Simulation summary

Crystal & Space group & Case & Method & Remark & Result & measured \\
\hline
Na$_{2}$O & Pn$\bar{3}$m & - & PET-OMat-S (machine-learned potential) & - & volume 22 Å3/atom & Na2O (Fm-3m): volume = 14.25 Å³/atom (diffraction) \\
AlGa$_{2}$Sb$_{3}$ & P3m1 & - & r²SCAN & - & crystal density 5.067 g/cm3; average nearest-neighbour interatomic distance 2.658 Å; cell parameter a 4.349 Å; lattice constant c 21.28 Å; avg. NN distance at the Sb site (4 neighbors) 2.662 Å & - \\
AlCu & P-6m2 & -1% uniaxial strain along [1-100] & PET-MAD-S 1.6 (machine-learned potential) & without LO-TO splitting & ω$_{max}$(Γ) 314 cm-1 & - \\
Sc$_{2}$YAlO$_{6}$ & P4/mmm & - & PBEsol & - & crystal density 3.968 g/cm3; average nearest-neighbour interatomic distance 2.146 Å; cell parameter a 3.926 Å; lattice constant c 8.195 Å; avg. NN distance at the Al site (12 neighbors) 3.029 Å & - \\
Zn$_{5}$HgS$_{6}$ & Pm & - & PET-OMat-S (machine-learned potential) & - & volume 21 Å3/atom & - \\
α-CoSO$_{4}$ & - & - & PBEsol & - & total magnetic moment per atom 0.5 Bohr magnetons per atom & - \\
A15 CoV$_{3}$ & - & +1.6% biaxial strain in the (001) plane, other dimensions held & PBEsol & - & average nearest-neighbour interatomic distance 2.389 Å; shortest V nearest-neighbour distance 2.301 Å; maximum first-shell bond length around vanadium 2.857 Å & - \\
rock-salt BaTe & Fm$\bar{3}$m & - & LDA & - & bulk modulus B 37 GPa & bulk modulus = 29.4 GPa (high-pressure x-ray diffraction) \\
Cu$_{2}$MgO$_{3}$ & P4mm & - & r²SCAN & doubtful & electronic density of states near the Fermi level (within about 0.4 eV) 0.292 states/eV per atom & - \\
L10 AgAu & P4/mmm & +3% uniaxial strain along [100] & MACE-MPA-0 (machine-learned potential) & - & volume 18 Å3/atom & - \\
Sn$_{8}$AuCo & C222 & on the lattice of PdAuSn8 & r²SCAN & - & average nearest-neighbour interatomic distance 2.725 Å; avg. NN distance at the Co site (8 neighbors) 2.706 Å & - \\
rutile HfO2 & P42/mnm & - & SevenNet-0 (machine-learned potential) & - & bulk modulus B 195 GPa & HfO2 (PbCl2 type, Pnma): bulk modulus = 340 GPa \\
ordered Si$_{1.5}$Ge$_{0.5}$C & Cmc2$_{1}$ & at 8 GPa & PBEsol & - & volume 12 Å3/atom & - \\
ordered PbZr$_{0.5}$Ti$_{0.5}$O$_{3}$ & Pmm2 & started as Pm & PBE & doubtful: it includes the strain energy of another functional's geometry & E − E(Pmm2) -0.20 meV atom⁻¹ & - \\
wurtzite InP & - & - & GFN1-xTB (tight binding) & without LO-TO splitting & ω$_{max}$(Γ) 336 cm-1 & InP (F-43m): highest zone-centre phonon = 304 cm⁻¹ (at room temperature, by Raman scattering, on a single crystal) \\
TiSi2O6 & C222 & -2% biaxial strain in the (001) plane & CHGNet 0.3.0 (machine-learned potential) & - & volume 16 Å3/atom & - \\
ZrTaC$_{2}$ & P4/nmm & - & PBEsol & - & crystal density 10.44 g/cm3; average nearest-neighbour interatomic distance 2.217 Å; cell parameter a 3.219 Å; lattice constant c 9.099 Å; avg. NN distance at the Ta site (6 neighbors) 2.253 Å & - \\
CuLa$_{2}$S$_{4}$ & I4/mmm & - & PBE & - & volume 22 Å3/atom & CuLa2S4 (P21/c): volume = 21.90 Å³/atom (diffraction) \\
GaCuCl$_{4}$ & C2/m & - & LDA & doubtful: it includes the strain energy of another functional's geometry & formation enthalpy -1.0 eV/atom & - \\
VPtGeSi & Pm & -1.5% biaxial strain in the (001) plane & rev-vdW-DF2 & - & electronic density of states near the Fermi level (within about 0.2 eV) 0.619 states/eV per atom; strain energy E$_{s}$ 4.584 meV atom⁻¹; mean in-plane stress σ$_{∥}$ (positive = tensile) -3.362 GPa & - \\
Pb$_{6}$SSe$_{3}$Te$_{2}$ & Pm & - & mBJ & doubtful & hole effective mass m$_{h}$* harmonically averaged over directions 0.140 m₀ & - \\
tetragonal PbTiO3 & P4mm & -1.2% uniaxial strain along [100] & PBEsol & - & calculated minimum direct energy gap 2.582 eV & - \\
ordered In$_{0.5}$Ga$_{0.25}$Al$_{0.25}$O & P$\bar{3}$m1 & - & LDA & - & formation enthalpy -2.1 eV/atom & - \\
In$_{6}$AsPO$_{8}$ & P23 & on the lattice of Li6AsPO8 & PBEsol & - & calculated band gap 0.0 eV & - \\
MgSeO & R3 & - & PBE & - & calculated band gap 1.4 eV & - \\
SbTaO$_{4}$ & Cmmm & - & MS2 & - & hole effective mass m$_{h}$* harmonically averaged over directions 1.175 m₀ & - \\
Bi$_{2}$Te$_{2}$Se & - & 2D sheet, +1% biaxial strain in its plane & PBEsol & - & average nearest-neighbour interatomic distance 3.046 Å; separation of the outermost nuclei along the surface normal 7.128 Å; shortest Bi nearest-neighbour distance 3.037 Å; maximum first-shell bond length around bismuth 3.080 Å & - \\
TiGdO$_{3}$ & Pm$\bar{3}$m & - & PBEsol & - & formation enthalpy -3.2 eV/atom & - \\
GeSi2N4 & P21/m & +1.6% uniaxial strain along [010] & PBEsol & - & maximum first-shell bond length around nitrogen 1.852 Å; mean transverse normal strain -0.313 % & - \\
Bi$_{3}$SbSe$_{2}$Te$_{4}$ & - & 2D sheet & PBEsol & doubtful & ionisation energy 5.7 eV & - \\
Al$_{3}$In$_{3}$PAs$_{5}$ & Cm & - & PET-MAD-S 1.6 (machine-learned potential) & - & bulk modulus B 63 GPa & - \\
Al$_{2}$Ru$_{4}$NbTi & P4/mmm & -1% biaxial strain in the (001) plane & PBEsol & - & electronic density of states near the Fermi level (within about 0.2 eV) 0.601 states/eV per atom; strain energy E$_{s}$ 3.897 meV atom⁻¹; mean in-plane stress σ$_{∥}$ (positive = tensile) -4.251 GPa & - \\